DFT (r2SCAN) gives a (213̄1) slab of Cu₃Pt₂Tb (space group #191) a work function of 4.3 eV.
rev-vdW-DF2 gives Bi₃Ba₇O₂ (space group #139) a volume of 35 Å³/atom.
r²SCAN+rVV10 predicts that Ga₂MgSiN₄ (space group #121) has a lattice thermal conductivity along a at 300 K by the Boltzmann equation in r2SCAN of 92.05 W/(m K), a lattice thermal conductivity along b at 300 K by the Boltzmann equation in r2SCAN of 92.05 W/(m K), a lattice thermal conductivity along c at 300 K by the Boltzmann equation in r2SCAN of 83.22 W/(m K), a free path beyond which half of the heat is carried at 300 K by the Boltzmann equation in r2SCAN of 304.5 nm, a mean lattice thermal conductivity with one isotope of each element at 300 K by the Boltzmann equation in r2SCAN of 95.44 W/(m K) and a share of the heat-carrying phonons' scattering that is by four-phonon collisions at 300 K by the Boltzmann equation in r2SCAN of 2.0 %.
HSE06+D3 gives GeBrF₃ (space group #36) a net moment of 0.0 μB/atom.
DFT (r2SCAN) gives Co₅Mn₆Ge (space group #47) a bulk modulus of 159 GPa.
r²SCAN+U gives Cu3SiO5 (space group C2/m) a density of 4.76 g/cm³ and an energy above competing phases of 45 meV/atom.
optB86b-vdW gives β-Ga2Se3 (space group Cc) a density of 5.00 g/cm³ and an energy above competing phases of -21 meV/atom.
DFT (r2SCAN) gives MnLaSbO₆ (space group #149) a Debye mean of the sound speeds of 3.59 km/s, a highest sound speed in any direction of 7.11 km/s, a lowest sound speed in any direction of 2.62 km/s, an acoustic impedance of a polycrystal of 36.6 MRayl and a least lattice thermal conductivity at 300 K by Cahill's model of 1.08 W/(m K).
DFT (r2SCAN) predicts that Pt₂RhBa₆ (space group #58) has a shear modulus of 9 GPa and a Young's modulus of 24 GPa.
hybrid HSE06, quasi-harmonic to first order gives Pb₃GeO₈ (space group #71) a mean linear thermal expansion at 300 K by HSE06 of 7.2 10⁻⁶/K, a mean linear thermal expansion from 300 to 1000 K by HSE06 of 8.5 10⁻⁶/K, a mean Grüneisen parameter at 300 K by HSE06 of 1.26, a thermal pressure coefficient at 300 K by HSE06 of 3.20 MPa/K, a thermal expansion along a at 300 K by HSE06 of 0.3 10⁻⁶/K and a thermal expansion along b at 300 K by HSE06 of 11.9 10⁻⁶/K.
B3LYP predicts that paraelectric NbLiO₃ has a net moment of 0.0 μB/atom.
DFT (r2SCAN) gives Tb₃Ca₂Te₆ (space group #12) a phonon-limited resistivity at 300 K of 38 μΩ cm.
DFT (r2SCAN) gives InNi₆Sc₁₂ (space group #204) a shear modulus of 37 GPa and a Young's modulus of 96 GPa.
DFT (r2SCAN) predicts that GaZnAu₅ (space group #63) has a shear modulus of 21 GPa and a Young's modulus of 59 GPa.
r²SCANh predicts that Ga₃InO₆ (space group #8) has an electronic permittivity of 3.68, a lowest optical vibration at Γ of 97 cm⁻¹ and a highest vibration at Γ, with the longitudinal shift of 827 cm⁻¹.
r²SCAN+U predicts that Fe₂BeO₄ (space group #62) (remark: without scattering by spins) has a lattice thermal conductivity along a at 300 K by the Boltzmann equation in r2SCAN+U of 8.14 W/(m K), a lattice thermal conductivity along b at 300 K by the Boltzmann equation in r2SCAN+U of 11.42 W/(m K), a lattice thermal conductivity along c at 300 K by the Boltzmann equation in r2SCAN+U of 12.58 W/(m K), a lattice thermal conductivity in its best direction at 300 K by the Boltzmann equation in r2SCAN+U of 12.58 W/(m K) and a mean lattice thermal conductivity with one isotope of each element at 300 K by the Boltzmann equation in r2SCAN+U of 10.77 W/(m K).
HSE06, on the structure from r²SCANh gives wurtzite-stannite CdCu₂GeS₄ an electronic permittivity in HSE06 of 6.48.
hybrid DFT (HSE06) predicts that Y2(CN2)3 (space group R-3c) has a volume of 16 Å³/atom.
DFT (r2SCAN) predicts that Th₅GeAs₄ (space group #71) has a bulk modulus of 103 GPa.
Meep, on r²SCAN+rVV10 predicts that InAgTe₂ (space group #122) (gap: own, wavelength: 248, period: 100, width: 30, height: 150) has a wire-grid extinction ratio at 248 nm of 32.9 dB and a wire-grid transmittance at 248 nm of 44 %.
r²SCAN+rVV10 gives Ga₄CdSb₄S (space group #8) a density of 5.45 g/cm³, an energy above competing phases of 28 meV/atom and a cohesive energy of 3.07 eV/atom.
G0W0 from r²SCAN predicts that Y₃SiS₂ (space group #71) has a lifetime of electrons at 2 eV by G0W0 of 6.7 fs, an inelastic mean free path of electrons at 2 eV by G0W0 of 4.1 nm, an inelastic mean free path of electrons at 5 eV by G0W0 of 0.9 nm, a lifetime of holes at 2 eV by G0W0 of 6.8 fs and an inelastic mean free path of holes at 2 eV by G0W0 of 1.81 nm.
r²SCAN+rVV10 predicts that RbPSe₃ (space group #152) has a volume of 30 Å³/atom. Experimentally, RbPSe3 (P3121) has a volume of 29.22 Å³/atom (100 K, diffraction).
r²SCAN+rVV10 predicts that a (211) slab of In₃SbSe₂ (space group #139) has a work function of 4.4 eV.
r²SCAN+rVV10 gives Cu₂SO₄ (space group #70) an energy of formation of -1.0 eV/atom. Experimentally, it has a formation enthalpy of -748 kJ/mol (298.15 K).
DFT (r2SCAN) gives a (111̄) slab of PtPdSi₂ (space group #11) a surface energy of 1.3 J/m2.
DFT (r2SCAN) predicts that a (310) slab of In₅MgS₈ (space group #216) has a work function of 4.2 eV.
hybrid DFT (HSE06) gives Bi₃AsSe₃ (space group #160) a computed least direct gap of 0.13 eV, a computed band gap with spin-orbit coupling of 0.10 eV, a density of 7.75 g/cm³ and an energy above competing phases of 26 meV/atom.
Boltzmann equation in the hybrid HSE06 predicts that SbO₃H (space group #43) has a mean width of the phonons, as a share of their frequency, at 300 K by the Boltzmann equation in HSE06 of 31.16 %.
r²SCAN+rVV10 predicts that Hg₃SbI₂Cl (space group #6) has a density of 6.92 g/cm³, an energy above competing phases of 53 meV/atom and a cohesive energy of 1.66 eV/atom.
DFT (r2SCAN) predicts that CuHf₄Si₄ (space group #12) has a net moment of 0.0 μB/atom.
hybrid DFT (HSE06) gives Cd2SiS4 (space group I-4) a net moment of 0.0 μB/atom.